First-principles data

Task: estimate the r²SCAN result for CrNi3 in P4/mmm.
Answer: lattice parameter a 2.424 Å and c 7.180 Å

Q: What does r²SCAN give for La substituting for Y (site 2 of 2) in YInO3 in P63cm (1 in 6)?
A: The lattice parameter a is 6.339 Å, the c is 12.30 Å, the average bond length at the dopant site (7 nearest neighbors) is 2.475 Å and the relative variation of the volume per atom is 1.860 %.

Q: What does GGA-PBEsol give for a Sb-on-Se substitution in H2ILiSe in Pmma, no. 51 (1 in 8)?
A: The lattice parameter a is 7.259 Å, the b-axis length is 4.239 Å, the c is 6.636 Å, the average bond length at the dopant site (2 nearest neighbors) is 1.720 Å and the relative variation of the volume per atom is 1.197 %.

Q: What does r²SCAN give for O6RuScSr2 in C2/m, no. 12 (remark: not the ground state)?
A: The lattice parameter a is 9.743 Å, the b-axis length is 5.626 Å and the c is 5.672 Å.
In experiments on it, b = 5.627 Å (powder, combined neutron and synchrotron X-ray Rietveld refinement, on the paper's own axes).

Task: estimate the r²SCAN result for a Cr-on-vanadium substitution (site 2 of 3) in Ba5O14V5 in P-3m1, no. 164 (1 in 5).
Answer: lattice parameter a 5.761 Å, c 12.06 Å, average bond length at the dopant site (6 nearest neighbors) 2.010 Å and relative variation of the volume per atom -0.203 %

Task: estimate the r²SCAN result for Al3PdRh2Zr3 in P-62m, no. 189.
Answer: lattice parameter a 7.141 Å, c 3.531 Å, ρ 7.100 g/cm³, avg. NN distance rNN 2.660 Å and separation of the closest pair of atoms 2.547 Å

Task: estimate the r²SCAN result for Tl2Ga2S3Se in Pm.
Answer: lattice parameter a 4.813 Å, b-axis length 3.871 Å, c 10.30 Å, ρ 6.261 g/cm³, avg. NN distance rNN 2.471 Å and average distance from Se to its 6 nearest neighbors 3.073 Å

Task: estimate the r²SCAN result for a Ba-on-La substitution in LaPd4Se2 in P42/mnm, no. 136 (1 in 4).
Answer: lattice parameter a 7.886 Å, c 4.176 Å, average bond length at the dopant site (18 nearest neighbors) 3.432 Å and relative variation of the volume per atom 1.417 %

Q: What does r²SCAN give for O4Sr2W in Fmmm, no. 69?
A: The lattice parameter a is 5.535 Å, the b-axis length is 5.545 Å, the c is 12.94 Å, the ρ is 7.077 g/cm³, the avg. NN distance rNN is 2.137 Å and the average distance from W to its 6 nearest neighbors is 2.009 Å.

Task: estimate the r²SCAN result for AlMn in Pm-3m, no. 221.
Answer: lattice parameter a 3.027 Å, ρ 4.906 g/cm³, avg. NN distance rNN 2.621 Å and separation of the closest pair of atoms 2.621 Å
In the lab, AlMn (Pm-3m) shows a = 2.98 Å (CsCl type). In the lab, AlMn (τ (L1_0), P4/mmm) shows a density of 5.2 g/cm³.

Task: estimate the r²SCAN result for ordered BaZnSi0.5Sn0.5 in P-6m2, no. 187.
Answer: lattice parameter a 4.525 Å, c 9.948 Å, ρ 5.197 g/cm³, avg. NN distance rNN 2.919 Å and separation of the closest pair of atoms 2.613 Å

Q: What does r2SCAN+D3(BJ) give for Mo5S3Se7 in Cm?
A: The lattice parameter a is 15.97 Å, the b-axis length is 3.264 Å, the c is 11.35 Å and the angle between the a and c axes of the conventional cell is 92.07 degrees.

Task: estimate the r2SCAN+D3(BJ) result for a Cl-on-S substitution (site 2 of 4) in NbS8V2W in Imm2, no. 44 (1 in 16).
Answer: lattice parameter a 3.215 Å, b-axis length 24.23 Å, c 5.577 Å, average bond length at the dopant site (3 nearest neighbors) 2.462 Å and relative variation of the volume per atom 0.154 %

Q: What does r²SCAN give for a Hg-on-Au substitution in Ag3Al2Au3 in P-62m, no. 189 (1 in 9)?
A: The lattice parameter a is 7.355 Å, the c is 2.914 Å, the average bond length at the dopant site (12 nearest neighbors) is 2.906 Å and the relative variation of the volume per atom is 1.149 %.

Task: estimate the r²SCAN result for L12 Fe3Ga.
Answer: lattice parameter a 3.641 Å, ρ 8.161 g/cm³, avg. NN distance rNN 2.575 Å and separation of the closest pair of atoms 2.575 Å
In experiments on it, a = 3.701 Å (diffraction).

Task: estimate the r2SCAN+rVV10 result for an In-on-Sn substitution (site 2 of 3) in ordered Sn0.75Ge0.25S0.75Se1.25 in P3m1, no. 156 (1 in 12).
Answer: lattice parameter a 3.700 Å, c 24.53 Å, average bond length at the dopant site (6 nearest neighbors) 2.678 Å and relative variation of the volume per atom 0.019 %

Task: estimate the GGA-PBEsol result for Ag2Pd3Y3 in P63/mcm, no. 193.
Answer: lattice parameter a 8.302 Å, c 5.545 Å, ρ 8.045 g/cm³, avg. NN distance rNN 2.787 Å and separation of the closest pair of atoms 2.772 Å

Task: estimate the GGA-PBEsol result for a Br-on-I substitution (3-fold site) in AmI2 in P21/c, no. 14 (1 in 16).
Answer: lattice parameter a 7.236 Å, b-axis length 8.019 Å, c 7.684 Å, average bond length at the dopant site (3 nearest neighbors) 3.040 Å and relative variation of the volume per atom -0.602 %

Task: estimate the r²SCAN result for Ge5Sn in P-4m2, no. 115.
Answer: lattice parameter a 4.118 Å and c 17.52 Å

Q: What does GGA-PBEsol give for AuIn8La2 in P4/mmm, no. 123?
A: The lattice parameter a is 4.771 Å and the c is 12.22 Å.

Q: What does r²SCAN give for a S-on-Se substitution (next to 1 Cd and 3 Hg) in Cd2Hg3Se6Zn in P3m1, no. 156 (1 in 24)?
A: The lattice parameter a is 4.284 Å, the c is 21.15 Å, the average bond length at the dopant site (4 nearest neighbors) is 2.571 Å and the relative variation of the volume per atom is -0.529 %.

Q: What does r²SCAN give for Ga5AlSb6 in Pmm2?
A: The lattice parameter a is 4.346 Å, the b-axis length is 13.03 Å and the c is 6.128 Å.

Task: estimate the r²SCAN result for Ba3BiO9Ru2 in P-3m1, no. 164.
Answer: lattice parameter a 5.850 Å and c 7.190 Å

Q: What does r²SCAN give for CuGeTa in Pnma, no. 62?
A: The lattice parameter a is 6.352 Å, the b-axis length is 3.712 Å, the c is 7.412 Å, the ρ is 12.05 g/cm³, the avg. NN distance rNN is 2.484 Å and the separation of the closest pair of atoms is 2.385 Å.

Q: What does r²SCAN give for Al2C2Hf3Ta in P3m1, no. 156?
A: The lattice parameter a is 3.207 Å and the c is 14.26 Å.

Q: What does r²SCAN give for AsCaPt in P-6m2, no. 187?
A: The lattice parameter a is 4.201 Å, the c is 12.66 Å, the ρ is 7.986 g/cm³, the avg. NN distance rNN is 2.685 Å and the separation of the closest pair of atoms is 2.425 Å.

Task: estimate the r²SCAN result for I6MnSbTl in P312, no. 149.
Answer: lattice parameter a 7.643 Å and c 7.615 Å

Task: estimate the r²SCAN result for AlC3Nb4 MAX phase.
Answer: lattice parameter a 3.142 Å and c 24.28 Å
Experiment gives AlC3Nb4 (P63/mmc) a = 3.123, c = 24.109 Å (413 MAX phase).

Q: What does r²SCAN give for a Pb-on-Ga substitution in Al2Co3Ga in P4/mmm, no. 123 (1 in 4)?
A: The lattice parameter a is 2.863 Å, the c is 8.689 Å, the average bond length at the dopant site (8 nearest neighbors) is 2.577 Å and the relative variation of the volume per atom is 4.777 %.

Q: What does r2SCAN+rVV10 give for an In-on-Tl substitution in Cl2HTl in P21/m, no. 11 (1 in 8)?
A: The lattice parameter a is 4.771 Å, the b-axis length is 4.504 Å, the c is 9.260 Å, the average bond length at the dopant site (9 nearest neighbors) is 3.294 Å and the relative variation of the volume per atom is -0.483 %.

Q: What does r²SCAN give for a Sb-on-Si substitution in Cu2MgSe3SiTe in Cm, no. 8 (1 in 4)?
A: The lattice parameter a is 8.220 Å, the b-axis length is 8.225 Å, the c is 7.018 Å, the average bond length at the dopant site (4 nearest neighbors) is 2.719 Å and the relative variation of the volume per atom is 2.777 %.

Task: estimate the r²SCAN result for As2In6P5Zn in C2, no. 5 (far pair).
Answer: lattice parameter a 5.902 Å, b-axis length 41.33 Å, c 5.868 Å and minimum Zn–Zn separation 6.979 Å